## TiHfCN (space group P4/mmm), -0.8% biaxial strain in the (100) plane
r2SCAN results
lattice constant c: 4.358 Å
density: 9.581 g/cm³
mean distance to the nearest neighbour: 2.179 Å
shortest distance from Hf to its first shell of neighbours: 2.179 Å
longest distance from Hf to its first shell of neighbours: 2.240 Å
strain normal to the (100) plane: 0.430 %

## ordered Cd0.5Zn0.5O (space group P-4m2, #115), +0.75% [100] uniaxial strain
PBEsol results
lattice constant c: 4.873 Å
density: 6.257 g/cm³
mean distance to the nearest neighbour: 2.037 Å
shortest distance from Cd to its first shell of neighbours: 2.189 Å
longest distance from Cd to its first shell of neighbours: 2.190 Å
mean transverse strain: -0.280 %

## CsTiICl2 (space group P4/mmm, #123), -2.25% [100] uniaxial strain
PBEsol results
lattice constant c: 5.696 Å
density: 4.321 g/cm³
mean distance to the nearest neighbour: 2.791 Å
shortest distance from Ti to its first shell of neighbours: 2.478 Å
longest distance from Ti to its first shell of neighbours: 2.848 Å
mean transverse strain: 0.905 %

## Sr2AlNbO6 (space group P4/mmm, #123), +1.5% [100] uniaxial strain
r2SCAN results
lattice constant c: 7.760 Å
density: 5.350 g/cm³
mean distance to the nearest neighbour: 2.083 Å
shortest distance from O to its first shell of neighbours: 1.930 Å
longest distance from O to its first shell of neighbours: 1.995 Å
mean transverse strain: -0.352 %

## ordered InP0.6As0.4 (space group I-4m2, #119), +0.5% [100] uniaxial strain
PBE results
lattice constant c: 30.13 Å
density: 4.888 g/cm³
mean distance to the nearest neighbour: 2.609 Å
shortest distance from P to its first shell of neighbours: 2.595 Å
longest distance from P to its first shell of neighbours: 2.601 Å
mean transverse strain: -0.133 %

## HfSiO4 (space group P-6m2), -2% biaxial strain in the (10-10) plane
r2SCAN results
lattice constant c: 9.223 Å
density: 3.316 g/cm³
mean distance to the nearest neighbour: 1.685 Å
shortest distance from O to its first shell of neighbours: 1.598 Å
longest distance from O to its first shell of neighbours: 1.917 Å
strain normal to the (10-10) plane: 2.590 %
expt.: unstrained HfSiO4 (hafnon, zircon type, I41/amd): density 7 g/cm³

## InGaPAs (space group R3m, #160), +1.5% [11-20] uniaxial strain
PBE results
lattice constant c: 20.23 Å
density: 4.768 g/cm³
mean distance to the nearest neighbour: 2.461 Å
shortest distance from In to its first shell of neighbours: 2.557 Å
longest distance from In to its first shell of neighbours: 2.673 Å
mean transverse strain: -0.363 %

## P-AuBr, -0.75% [100] uniaxial strain
PBE+D3(BJ) results
lattice constant c: 12.45 Å
density: 8.457 g/cm³
mean distance to the nearest neighbour: 2.493 Å
shortest distance from Br to its first shell of neighbours: 2.493 Å
longest distance from Br to its first shell of neighbours: 2.493 Å
mean transverse strain: 0.301 %
expt.: unstrained AuBr (P42/ncm): a = 4.296, c = 12.146 Å (diffraction); unstrained AuBr (phase not stated): density 7.9 g/cm³